In2P2Sr in P6_3/mmc by r2SCAN's bands fitted to HSE06's (with spin-orbit coupling) => input bandgap (HSE06+SOC) 0.96 eV
BiGdTe in P4/nmm by Boltzmann equation in r2SCAN => fractional contribution of intermode tunnelling to κ_ph at T = 300 K from the phonon Boltzmann equation in r2SCAN 3.10 %, r2SCAN Boltzmann-equation mean phonon linewidth relative to frequency at 300 K 1.39 %
SrPd3Ga2 in P6/mmm by r2SCAN => bulk modulus 111 GPa
LaNiBN in P4/nmm by r2SCAN => cell volume per atom 13.0 Å^3/atom; vs experimental value: volume 13.29 Å³/atom (diffraction)
InO4W in P-1 by r2SCAN => magnetic moment per atom 0.00 μB/atom
orthorhombic GeS2 in Fdd2 by r2SCAN+rVV10 => shear modulus 15 GPa, Young's modulus 36 GPa; vs experimental value: GeS2 (amorphous): shear modulus 8.9 GPa, Young's modulus 20 GPa
CTl2Y6 in Fm-3m by Meep, on r2SCAN => extinction ratio of the wire grid at 365 nm 22.7 dB, wire-grid transmission for the passed polarisation at 365 nm 66 %
Mg2Pd3Sc3 in P4mm, spin-orbit: if heavy by isotropic Eliashberg theory in r2SCAN => isotropic Eliashberg T_c 0.0 K
half-Heusler BiErNi by r2SCAN+rVV10 => lattice thermal conductivity along the a axis at 300 K from the Boltzmann transport equation with r2SCAN 12.91 W/(m·K), lattice thermal cond. κ_latt ∥ b (T = 300 K, r2SCAN, Boltzmann eq.) 12.91 W/(m·K), κ_ph ∥ c (300 K, BTE, r2SCAN) 12.91 W/(m·K), r2SCAN BTE mean free path Λ_50 at 50% thermal conductivity accumulation at 300 K 39.2 nm, isotropic average of the lattice thermal conductivity tensor at 300 K without isotopic disorder (phonon Boltzmann equation, r2SCAN meta-GGA) 13.04 W/(m·K), fractional four-phonon contribution to the inverse lifetime of heat-carrying phonons at 300 K from Boltzmann transport theory at the r2SCAN level 6.2 %
GeN4SiZn2 in P2_1 by a photodiode's simulation (drift-diffusion, with HSE06's gap and AMSET on r2SCAN's bands) => η × f_3dB 0.00 GHz, QE at 405 nm 0.00 %
AlNi7 in I4/mmm by Meep, on r2SCAN => image contrast of the mask's dense lines 94.1 %, reticle-induced offset in best focus between two pitches 9.5 nm
FeNi6Zr2 in C2/m, (0 0 1) surface plane by r2SCAN => work function φ 4.75 eV
Nb2C (diniobium carbide) in P-3m1 by anisotropic Eliashberg theory in PBEsol => superconducting transition temperature from anisotropic Eliashberg theory 0.4 K
AsCuGeSe in Pmn2_1, temperature: 300 by r2SCAN (remark: without scattering by electrons) => phonon thermal conductivity κ_ph in the direction where it is highest, from the Boltzmann equation with r2SCAN at 300 K 11.37 W/(m·K), isotropic average of the lattice thermal conductivity tensor at 300 K without isotopic disorder (phonon Boltzmann equation, r2SCAN meta-GGA) 9.93 W/(m·K), lattice thermal conductivity along the a axis at 300 K from the Boltzmann transport equation with r2SCAN 11.37 W/(m·K), lattice thermal cond. κ_latt ∥ b (T = 300 K, r2SCAN, Boltzmann eq.) 8.83 W/(m·K), κ_ph ∥ c (300 K, BTE, r2SCAN) 9.15 W/(m·K)
SrO2 (strontium peroxide) in I4/mmm by r2SCAN => r2SCAN electronic dielectric constant 3.12
LaO6Rb3Sb2 in P-3m1 by HSE06 => computed direct band gap 4.30 eV
BeO4SrZn2 in I-42m by r2SCAN => phonon thermal conductivity κ_ph in the direction where it is highest, from the Boltzmann equation with r2SCAN at 300 K 8.30 W/(m·K)
Ta3W in Immm, (011) surface by r2SCAN => E_surf 3.03 J/m²
Al5FeMn4 in P4/mmm, (0 0 1) surface plane by r2SCAN => E_surf 2.11 J/m²
kagome Fe3Sn2 in R-3m by r2SCAN => maximum local magnetic moment 2.62 μ_B, magnetic polarization J 1.04 T, magnitude of the spin polarization at the Fermi level 26 %, energy gain of the FM state over the most stable alternative spin configuration 9 meV per magnetic atom; vs experimental value: ordered moment 2.02 μB (rhombohedral, for Fe, 4.2 K), net moment 1.18 μB/atom (roughly, at 5 K)
yttrium orthoaluminate perovskite by Boltzmann equation in r2SCAN => fractional contribution of intermode tunnelling to κ_ph at T = 300 K from the phonon Boltzmann equation in r2SCAN 5.34 %, κ_ph anisotropy ratio (max/min, 300 K, r2SCAN-BTE) 1.25, lattice thermal conductivity along the least conductive direction at 300 K (BTE, r2SCAN) 9.79 W/(m·K), r2SCAN average phonon linewidth-to-frequency ratio at 300 K 1.5 %, average κ_L at 300 K (BTE, r2SCAN) 11.31 W/(m·K); vs experimental value: thermal conductivity 11 W/(m K) (orthorhombic)
Gd4NaS5 in Immm, temperature: 300, mass of: S, mass: 128.0 by Boltzmann equation in r2SCAN, with S's mass set to 128 => average phonon linewidth-to-frequency ratio at 300 K from the r2SCAN Boltzmann transport equation with the mass of one element modified 1.22 %, off-diagonal share of the phonon thermal conductivity at 300 K from r2SCAN Boltzmann transport with one atomic species assigned a different mass 1.20 %, relative weight of four-phonon processes in the scattering of heat-conducting phonons at 300 K after changing the mass of one atomic species (r2SCAN Boltzmann transport) 9.9 %, mean free path Λ_50 at which the normalized cumulative κ_lat reaches 0.5 (r²SCAN BTE, one element's mass modified, T = 300 K) 74.3 nm
NZnZr2 in P6_3/mmc by r2SCAN => magnetic moment per atom 0.00 μB/atom
BaGe7P12 in R-3, (11-20) surface plane by r2SCAN+rVV10 => E_surf 0.87 J/m²